{"compound": "CuTe", "space_group": "#216", "method": "DFT-r2SCAN", "remark": "without LO-TO splitting", "top zone-centre optical mode [cm⁻¹]": 185}
{"compound": "ZrGeO₄", "space_group": "#65", "system": "+1% uniaxial strain along [100]", "method": "DFT-PBEsol", "remark": "without LO-TO splitting", "top zone-centre optical mode [cm⁻¹]": 774, "measured": "unstrained ZrGeO4 (I41/a): highest zone-centre phonon 802 cm⁻¹ (powder, Raman spectroscopy)"}
{"compound": "ordered Cd₀.₅Zn₀.₅O", "space_group": "#160", "system": "at 2 GPa", "method": "PET-OMat-S (machine-learned potential)", "remark": "without LO-TO splitting", "top zone-centre optical mode [cm⁻¹]": 529}
{"compound": "Bi₂Te₃", "system": "sheet, -1% biaxial strain in its plane", "method": "DFT-PBEsol", "remark": "without LO-TO splitting", "top zone-centre optical mode [cm⁻¹]": 151}
{"compound": "SrZrO₃", "space_group": "#160", "method": "DFT-PBEsol", "remark": "without LO-TO splitting", "top zone-centre optical mode [cm⁻¹]": 574}
{"compound": "Sb₂S₃", "system": "sheet, +1% biaxial strain in its plane", "method": "DFT-PBEsol", "remark": "without LO-TO splitting", "top zone-centre optical mode [cm⁻¹]": 283}
{"compound": "HfSSe", "space_group": "#164", "system": "at 2 GPa", "method": "PET-OMat-S+D3(BJ) (machine-learned potential)", "remark": "without LO-TO splitting", "top zone-centre optical mode [cm⁻¹]": 329}
{"compound": "WO3", "space_group": "P4/nmm", "method": "DFT-PBEsol", "remark": "without LO-TO splitting", "top zone-centre optical mode [cm⁻¹]": 1029}